(211)-oriented B2 TiOs surface [#221]
functional: r2SCAN
surface energy γ: 3.40 J/m^2

MgPd8Zn2 [C2/m]
functional: r2SCAN
G: 50 GPa
Young's modulus: 136 GPa

NaHoHf2O6 [#44]
functional: HSE06
volume: 12.7 Å^3/atom

zinc-blende cadmium(II) telluride [#216], neutral Cd vacancy (VCd)
functional: r²SCAN+rVV10
net moment change per monovacancy (ΔM_vac): 0.00 μ_B

antimony tritelluride [#166], Cd-for-Sb substitution (CdSb)
functional: a hydrogen-like model (on r²SCAN+rVV10's band mass)
remark: a hydrogen-like estimate
deepest defect level measured from the nearest band edge: 0.00 eV
ionisation energy of the Cd acceptor (E_A − E_VBM): 0.00 eV

PbGe2O6 [P-31m]
functional: r2SCAN
volume: 10.8 Å^3/atom

Cu2CdSn3S8 [#166]
functional: the study of doping limits (r²SCAN+rVV10, against HSE06's band edges)
n-type doping limit below the CBM: -0.21 eV

HgInAsSe [#160]
functional: HSE06
N_v*K* for holes (HSE06): 1.0
minimum effective mass of holes over all directions at the HSE06 level: 0.23 m_0
maximum effective mass of holes over all directions with the HSE06 hybrid functional: 0.87 m_0
smallest HSE06 direct gap between the top two valence bands near the band edge: 0.07 eV
assured hole Fermi surface complexity factor (HSE06): 1.0
assured HSE06 hole DOS effective mass: 0.31 m_0

Tm4S3 [#166]
functional: r2SCAN
remark: 4f moments left out
total magnetic moment per atom: 0.00 Bohr magnetons per atom

half-Heusler TiFeSb
functional: r2SCAN
maximum local magnetic moment: 2.06 μ_B
J_s: 0.21 T
magnitude of the spin polarisation P at the Fermi energy: 85 %

KSmP2S6 [#4]
functional: r²SCAN+rVV10
mass density: 3.13 g/cm^3
formation energy with respect to competing phases: -29 meV/atom

Ta4AlC3 MAX phase, pH: 7
functional: a Pourbaix diagram (r²SCAN, with tabulated energies of ions and oxides)
thermodynamic driving force for aqueous decomposition at pH 7 and a potential of 1.23 V: 6.99 eV/atom
proportion of atoms other than O and H forming aqueous or gaseous species at 1.23 V and pH 7: 38 %
V(O-containing solid products)/V(parent) at pH 7, E = 1.23 V: 1.8

Ca6RuO8 [#225]
functional: r2SCAN
maximum local magnetic moment: 1.18 μ_B
J_s: 0.00 T

YZr2N3 [I4/mmm], interstitial H
functional: r2SCAN
E_b of one added H atom: -1.00 eV
relaxation volume of one H interstitial: 3.2 Å^3
Δμ_tot of the cell upon incorporation of a single H atom: 0.00 μ_B

LiPa3O8 [Pm-3m], pair: Li Pa
functional: PET-MAD, in a cluster expansion on structures that the potential relaxed and DFT didn't
cluster-expansion ordering energy based on a machine-learned interatomic potential: 29 meV/atom

RhSn11O24 [#47]
functional: r2SCAN
maximum local magnetic moment: 0.54 μ_B
J_s: 0.00 T
lowest energy among non-FM spin configurations, referenced to FM: -2 meV per magnetic atom